Crystal	Space group	System	Functional	Remark	Result	experimental value
MgLa₂TiO₆	P2₁/c, No. 14	point defect Br_{O} (site 3 of 3), 1 in every 24 substituted	r2SCAN	-	total magnetic moment per cell 1 μB; maximum local spin moment 0.263 μB	-
ordered Ga₀.₆Al₀.₄As₀.₈Sb₀.₂	Cm, No. 8	(010)-oriented surface, 8.2 Å slab	PET-OMAD-S (machine-learned potential)	-	specific surface energy 0.64 J m⁻²	-
rutile SnO2	P42/mnm	-	evGW0@r2SCAN	-	theoretical bandgap energy 3.19 eV	band gap 3.8 eV (rutile, powder, UV-vis-NIR diffuse reflectance)
ordered In₀.₇₅Al₀.₂₅P₀.₆₂₅As₀.₃₇₅	P1, No. 1	point defect V_{In}⁰ (site 2 of 6), supercell of 32 atoms	sX-LDA	doubtful	total magnetic moment per cell 0.500 μB; maximum local spin moment 0.334 μB	-
Sc₃NO₃	P2₁/m, No. 11	(010)-oriented surface, 7.8 Å slab	PBEsol	-	theoretical bandgap energy 1.38 eV	-
YIrGe	Pnma, No. 62	(110)-oriented surface, 3.6 Å slab	optB88-vdW	doubtful: it includes the strain energy of another functional's geometry	specific surface energy 1.83 J m⁻²	-
Ti₅NbRu₆	Immm, No. 71	-	r2SCAN	-	DOS within ~0.4 eV of EF 0.402 states/eV per atom	-
WSeTe	Pmmn, No. 59	point defect P_{Se}, 1 in every 8 substituted	HSE06	-	theoretical gap between the highest occupied and lowest unoccupied levels 0.000 eV	-
ordered SrAg₂Sb₀.₅As₁.₅	C222, No. 21	point defect P_{As} (8-fold site), 1 in every 9 substituted	PBEsol	-	DOS within ~0.4 eV of EF 0.247 states/eV per atom	-
Mn₂AgSnSe₄	I4̄2m, No. 121	-	PBEsol	-	DOS within ~0.4 eV of EF 0.333 states/eV per atom; maximum local spin moment 3.890 μB	-
MgYNi₂Ga₂	P3̄m1, No. 164	(101̄0)-oriented surface, 3.6 Å slab	PBEsol	-	DOS within ~0.2 eV of EF 0.676 states/eV per atom	-
Ge2As2Te5	P-3m1	Pt substituting for Te (next to 3 As), 5% Pt	r2SCAN+rVV10	-	⟨d⟩ from the doped site to its 3 NNs 2.548 angstrom; change in cell volume per atom -2.570 %	-